Calculated properties

At the HSE06+D3(BJ) level, VMoS3Se in P1 shows a volume per atom of 16.5 A^3/atom. According to PBEsol, FeSi in Pm-3m has a DOS near EF (about ±0.2 eV) of 0.352 states/eV per atom, a Fermi-surface average of vF of 1.800 10⁵ m/s, a polycrystalline shear modulus in the Voigt-Reuss-Hill approximation of 124.1 GPa, an E_Hill of 321.4 GPa, an elastic tensor component C11 of 465.6 GPa and an elastic tensor component C12 of 158.1 GPa. Experiment gives FeSi (P213) a shear modulus of 116.5 GPa (ultrasonic interferometry with synchrotron X-rays) and a Young's modulus of 310 GPa. According to PBEsol, Ti4GeC2S in P-6m2 (remark: doubtful) has a c-axis ρe-ph at room temperature of 33.77 μΩ cm. At the r2SCAN+D3(BJ) level, ZrTiSnS6 in P3m1 (remark: without LO-TO splitting) shows a top zone-centre optical mode of 375 1/cm. According to PBEsol, Ba2TaVN6 in Amm2 has a ΔEf of -0.89 eV atom⁻¹. At the HSE06 level, CdAu5Al in P4/mmm shows a calculated VBM–CBM gap of 0.00 eV. At the PBEsol level, scheelite ScVO4 (under biaxial strain of -1% in the (110) plane) shows a static εr of 23.5. At the r2SCAN level, WRu3Ge4 in R3 shows a volume per atom of 14.6 A^3/atom. According to r2SCAN, MgCd2WO6 in R3 (strained +1.5% in shear between [0001] and [11-20]) has a calculated VBM–CBM gap of 2.98 eV. At the PBEsol level, La2Ag2O5 in C2/m (-4.5% biaxial strain in the (100) plane) shows a lowest optical phonon frequency at Γ (imaginary shown as negative) of 62.81 1/cm. According to HSE06, PbSiGe2 in C2/m has a calculated VBM–CBM gap of 0.00 eV. According to MS0, Na3HF2 in P-3m1 has a volume per atom of 12.5 A^3/atom. According to v2-sregTM, TmBi2O4Br in P4/mmm (+1.5% biaxial strain in the (001) plane, other dimensions held) has a magnetization M of 0.25 μB per atom. According to r2SCAN+SOC, ZrTaTi2Si4 in Pm has a DOS near EF (about ±0.2 eV) of 0.435 states/eV per atom. At the rev-vdW-DF2 level, RhNi2AgAl4 in P4/mmm shows a DOS near EF (about ±0.2 eV) of 0.444 states/eV per atom. At the r2SCAN level, Pd2In3 in P-3m1 (uniaxially strained by +1% along [11-20]) (remark: doubtful: the k-mesh, or the interpolation on it, may be too coarse) shows a lattice parameter along the a axis of 4.546 Å and a unit-cell edge length c of 5.559 Å. As measured, unstrained Pd2In3 (P-3m1) has a = 4.537, c = 5.508 Å. According to PBEsol+DMFT, RhPtAl2 in Cmmm has a calculated VBM–CBM gap of 0.00 eV. At the PBEsol level, LiZnP in P6_3mc shows an effective mass of electrons of 0.20 m0. According to TPSS, PtRh3 in P4/mmm has a DOS near EF (about ±0.2 eV) of 1.381 states/eV per atom and a Fermi-surface average of vF of 4.036 10⁵ m/s. According to r2SCAN+rVV10, VMoTaO6 in P4_2nm (remark: not the ground state) has a DOS near EF (about ±0.4 eV) of 0.326 states/eV per atom, a spin polarization P close to the Fermi level of 99.96 % and a highest spin moment of any atom of 1.611 μ_B. According to PBEsol, antiperovskite Sr3SnO in Pm-3m (remark: without LO-TO splitting) has a top zone-centre optical mode of 247 1/cm. According to optB88-vdW, Pb3ZnS4 in P4/mmm has a hole effective mass mh* harmonically averaged over directions of 0.158 m0. According to HSE06, Sr2CaO3 in P-3m1 has a volume per atom of 16.0 A^3/atom. According to PBEsol, HfPbGe2O8 in P2/m has a ΔEf of -1.89 eV atom⁻¹. At the LDA level, ordered Lu2Si0.5Ge1.5O7 in R-3m shows a hole effective mass mh* harmonically averaged over directions of 1.494 m0. According to HSE06+D3(BJ), TaSnSe4 in P2/m has a volume per atom of 23.3 A^3/atom. According to PET-OMat-S (machine-learned potential), Y3LuZn2In2 in P-4m2 has a shear sound speed (polycrystalline) of 2.051 km s⁻¹ and a Debye temperature ΘD from the average sound velocity of 234.8 K. According to r2SCAN, KTlH2F4 in I422 has a lowest optical phonon frequency at Γ (imaginary shown as negative) of 57.11 1/cm. According to r2SCAN, Zn2Sn2As3Sb in C2 has a shortest Zn–neighbor distance in the first coordination shell of 2.464 Å and a longest Zn bond length in the first coordination shell of 2.625 Å. According to r2SCAN, Hf4IrAu in P4/mmm has a DOS near EF (about ±0.2 eV) of 0.465 states/eV per atom. At the AM05 level, Au2HgGeTe4 in I-42m shows a DOS near EF (about ±0.2 eV) of 0.151 states/eV per atom. According to LDA, KRbNa2ZrS3Se in Cm (remark: doubtful: the cells may differ in a second way, such as a distortion that only some of them made, so their differences needn't come from the stated change) has a volume per atom of 32.7 A^3/atom.